DFT results

[WC] PtSe2, 2D sheet, bilayer, one layer rotated by 180°, Se over deeper-lying Se (remark: doubtful): conduction band minimum below the vacuum level = 4.48 eV
[GGA-PBEsol] Yb2RbTlS2Se2 (space group R3m), 1 + 1 superlattice: density of states within about 0.4 eV of the Fermi energy = 1.337 states/eV per atom
[PBE+D3(BJ)] PtS2, 2D sheet: conduction band minimum below the vacuum level = 4.52 eV
[PBE0@PBE] CdHg2Zn3Se6 (space group Cm): calculated VBM–CBM gap = 1.60 eV
[GGA-PBE] ordered Al0.5In0.5GaNAs (space group Pm), 1/1 superlattice: E_form = -0.22 eV per atom
[PET-OMat-S (machine-learned potential)] ThAg2 (space group P6/mmm): E_form = -0.18 eV per atom
[PBEsol+SOC] Cu3Se2 (space group P4mm): density of states within about 0.4 eV of the Fermi energy = 0.463 states/eV per atom
[HSE06 hybrid DFT] CoI2, 2D sheet: calculated VBM–CBM gap = 0.00 eV
[GGA-PBE] Li4BaNaSi2 (space group P21/m), 2/2 superlattice: calculated VBM–CBM gap = 0.00 eV
[GGA-PBEsol] ordered Mg0.5Zn0.5SnSe2 (space group Pm), 2/2 superlattice: calculated density = 5.019 g/cm³, average nearest-neighbor distance ⟨dNN⟩ = 2.574 Å, a-axis length = 4.059 Å, lattice parameter b = 4.214 Å, unit-cell edge length c = 24.88 Å, conventional-cell β = 90.88 degrees
[GGA-PBEsol] AuCu2 (space group P-3m1): calculated density = 13.19 g/cm³, average nearest-neighbor distance ⟨dNN⟩ = 2.551 Å, a-axis length = 2.736 Å, unit-cell edge length c = 6.293 Å, average distance from Cu to its 12 nearest neighbors = 2.663 Å
[r²SCAN+D3(BJ)] InS, 2D sheet, bilayer, one layer rotated by 180°, S directly above S: calculated direct band gap = 1.978 eV
[PET-OMat-S (machine-learned potential)] FeCoB2 (space group Pmn21): bulk modulus = 276 GPa
[GGA-PBEsol] AgAu (space group P4/mmm), 3/3 superlattice (remark: doubtful: the k-mesh, or the interpolation on it, may be too coarse): density of states within about 0.4 eV of the Fermi energy = 0.287 states/eV per atom
[GGA-PBE] CdZnSeS (space group Pmm2), 1 + 1 superlattice: average electron effective mass = 0.10 m_0
[WC] AlAg (space group P4/mmm), 1/1 superlattice: c-axis resistivity–mean free path product = 8.218 10⁻¹⁶ Ω m²
[PBE+D3(BJ)] In2S3, 2D sheet, bilayer, one layer rotated by 180°, S directly above S: bilayer E_bind per unit area = 0.204 J/m2
[PET-MAD-S 1.6 (machine-learned potential)] ZnPbHg2S2Te2 (space group P3m1), 2 + 2 superlattice: E_form = -0.33 eV per atom
[MACE-MPA-0 (machine-learned potential)] MnAs (space group P63/mmc): mean atomic volume = 16.5 A^3/atom [experimental value: MnAs (Pnma): volume = 16.73 Å³/atom (diffraction)]
[PBE+D3] Bi2Se3, 2D sheet: conduction band minimum below the vacuum level = 5.07 eV
[PET-OMat-S+D3(BJ) (machine-learned potential)] MoSTe (space group R3m): elastic constant C44 = 14.15 GPa, Hill-averaged Poisson ratio = 0.285
[PET-OMAD-S (machine-learned potential)] K4Ag2AsP (space group C2/m), 2 + 2 superlattice: bulk modulus = 22 GPa
[PET-MAD-S 1.6 (machine-learned potential)] Cs2CdPbF6 (space group R-3m), 2/2 superlattice: mean atomic volume = 20.0 A^3/atom
[DFT-LDA] PbHgTe2, 2D sheet, bilayer, parallel stacking, Te above a hollow site (remark: doubtful): ionization potential = 5.37 eV
[GFN1-xTB (tight binding)] Ga6P5As (space group Cm): polycrystalline transverse sound velocity = 2.952 km s⁻¹, Debye temperature from elastic constants = 345.7 K
[SevenNet-0 (machine-learned potential)] MnCoAs2P2 (space group P2), 2 + 2 superlattice (remark: doubtful: it relaxed to a cell whose proportions differ from the given one's by over 8%): mean atomic volume = 14.5 A^3/atom
[HSE06 hybrid DFT] GeBi2Te4, sheet (remark: doubtful): conduction band minimum below the vacuum level = 4.15 eV
[MACE-MPA-0+D3(BJ) (machine-learned potential)] MoSe2, sheet, two layers, parallel, Se over Mo: bilayer E_bind per unit area = 0.458 J/m2
[MACE-MPA-0 (machine-learned potential)] ordered Hf0.5Zr0.5Sn0.5Si0.5O4 (space group I-4m2), 1/1 superlattice: E_form = -2.86 eV per atom
[rSCAN] GeBiSbS4, 2D sheet (remark: doubtful): ionization potential = 6.33 eV
[MACE-MPA-0 (machine-learned potential)] ordered Ta0.5Nb0.5As0.25P0.75 (space group Cm), 1/1 superlattice: E_form = -0.84 eV per atom
[GGA-PBEsol] ordered SnTe0.25S0.25Se0.5 (space group P4/mmm), 2/2 superlattice: E_form = -0.42 eV per atom